First-principles data

## ScYN2 (100) surface (P4/nmm, tetragonal), 5.0 Å film
PBE results
computed E_g: 0.00 eV

## monoclinic zirconium oxide (001) surface, 7.8 Å film
HSE06@PBE results
computed E_g: 5.80 eV
measured: bulk ZrO2 (P21/c): band gap = 5.5 eV

## ordered Cd0.5Hg0.5Se0.25Te0.75 (11-20) surface (R3m, rhombohedral), 9.3 Å film
PBE+D3(BJ) results
computed E_g: 1.11 eV

## ordered Sb2Se1.5Te1.5 (P2/m, monoclinic)
HSE06 results
remark: doubtful: the step to a band edge, which was taken from another method's bands, may not hold here
computed E_g: 0.00 eV
measured: Sb2Se1.5Te1.5 (alloy): optical gap = 0.09 eV (optical properties)

## zinc blende cadmium(II) selenide (110) surface, 4.3 Å film
HSE06@PBE results
computed E_g: 2.70 eV
measured: bulk CdSe (sphalerite, F-43m): band gap = 1.7 eV (300 K, direct)

## Hf2ZrSe6 (C2/m), sheet, 1 layer
PBE0@PBE results
computed E_g: 1.94 eV

## titanium(IV) oxide(B) (C2/m, monoclinic), (100)-oriented surface, 17.6 Å film
rev-vdW-DF2 results
computed E_g: 2.68 eV
measured: TiO2 (TiO2 (B), C2/m): band gap = 3.0 eV (n-type)

## Mn3Mg2LiO8 (R3m, rhombohedral)
PBEsol results
computed E_g: 0.00 eV